DFT results

According to DFT-PBE, the neutral Cs vacancy in CsGaS2-mC16 (C2/c) (32-atom cell) has an average displacement of first-nearest-neighbor atoms away from the defect site of 0.096 Å and a maximum displacement of a host atom from its unrelaxed position of 0.383 Å.
According to DFT-PBEsol, TiSn3S4Se4 (C2/m) has a density of states N(E) averaged over approximately EF ± 0.4 eV of 0.294 states/eV per atom.
At the DFT-PBEsol level, Al on the Ni site in Fe2CoNi2 (I4/mmm) (1 in 10) shows a substitution energy E_sub of -1.28 eV.
According to DFT (r2SCAN), the neutral Se vacancy in a sheet of WSSe (36-atom cell) (remark: doubtful) has a CBM depth below vacuum of 4.62 eV.
At the DFT (r2SCAN) level, the (10-10) surface plane of TiNbC2 (R-3m) (4.5 Å film) (remark: doubtful: it includes the strain energy of another functional's geometry) shows a surface energy σ of 4.12 J m-2.
According to DFT-PBEsol, Fe2AlB2 (Cmmm) has a density of states N(E) averaged over approximately EF ± 0.2 eV of 0.477 states/eV per atom, a spin polarization around the Fermi energy of -12.04 % and a highest spin magnetic moment among all atomic sites of 1.249 μ_B. Experimentally, Fe2AlB2 (Cmmm) has an ordered moment of 1.22 μB (for Fe, 5 K, SQUID saturation magnetization per Fe atom).
According to DFT-PBE, the (010) surface of FeB4 (Pnnm) (10.5 Å film) (remark: doubtful: it includes the strain energy of another functional's geometry) has a surface energy σ of 3.47 J m-2.
According to DFT-PBE, N on the O site (site 1 of 2) in barium zirconium oxide (I4/mcm) (1 in 18) (remark: doubtful) has a M_tot per cell of 1.001 μ_B and a highest spin magnetic moment among all atomic sites of 0.470 μ_B.
At the RPBE level, the (001) surface plane of monoclinic InGaO3 (11.8 Å film) (remark: doubtful: it includes the strain energy of another functional's geometry) shows a surface energy σ of 1.04 J m-2.
At the DFT (LDA) level, a neutral F interstitial in InAlNSb (R3m) (28-atom cell) shows a density of states N(E) averaged over approximately EF ± 0.4 eV of 0.236 states/eV per atom.
According to DFT-PBEsol, Hg on the Cd site in cadmium aluminum selenide (I41/amd) (1 in 4) has a cell length a of 7.662 Å, a c of 10.81 Å, a doped-site bond distance d_avg, averaged over the 4 nearest neighbours of 2.613 Å and a ΔV/V (per-atom volumes) of 0.204 %.
According to RPBE, Mo3InSe3 (P63/m) (remark: doubtful: it includes the strain energy of another functional's geometry) has a formation energy of -0.36 eV per atom.
At the PET-OMAD-S (machine-learned potential) level, SnGeSi (C2/m) shows a V/N of 25.2 Å^3/atom.
According to DFT (r2SCAN), ZnHf2N3I (P4/mmm) has a V/N of 15.0 Å^3/atom.
At the DFT-PBEsol level, the (010) surface of IrCu2Al3 (Cmmm) (18.8 Å film) shows an electron work function of 4.80 eV.
At the TPSS level, the neutral N vacancy (next to 1 Al and 5 Sc) in Sc4AlN5 (C2/m) (30-atom cell, from the pure elements) (remark: doubtful: it includes the strain energy of another functional's geometry) shows a formation energy E_f of 3.40 eV.
According to DFT-PBE, LaNdH6 (R-3m) (remark: doubtful) has a density of states N(E) averaged over approximately EF ± 0.4 eV of 0.294 states/eV per atom and a spin polarization around the Fermi energy of 90.62 %.
According to DFT-PBEsol, Si on the Sb site (site 2 of 2) in In5P3Sb2 (R3m) (25% Si) has a cell length a of 4.270 Å, a c of 53.37 Å, a doped-site bond distance d_avg, averaged over the 4 nearest neighbours of 2.600 Å and a ΔV/V (per-atom volumes) of -2.784 %.
According to DFT (r2SCAN), B on the N site (next to 3 Hf and 3 Nb) in Hf3ZrNb4N8 (P-6m2) (1 in 16) has a cell length a of 6.138 Å, a c of 5.525 Å, a doped-site bond distance d_avg, averaged over the 6 nearest neighbours of 2.248 Å and a ΔV/V (per-atom volumes) of 0.981 %.
At the EAM (force field) level, the (11-20) surface plane of iron palladium (R-3m) (4.0 Å film) shows a surface energy σ of 1.85 J m-2.
At the DFT-PBEsol level, Pb3S2Se (Immm) shows a minimum optical phonon frequency ω_min at the Γ point (imaginary modes negative) of 31.16 1/cm.
At the DFT-PBE level, the (110) surface of chalcopyrite AgInS2 (I-42d) (8.4 Å film) shows an IP of 5.85 eV.
According to WC, zinc-blende tin monocarbide (F-43m) has a calculated bandgap energy of 0.69 eV.
According to DFT-PBEsol, YScAl4N6 (Cm) has a calculated largest spacing between adjacent energy levels near the Fermi level of 2.548 eV and a calculated energy separation between the highest filled and lowest empty states of 2.548 eV.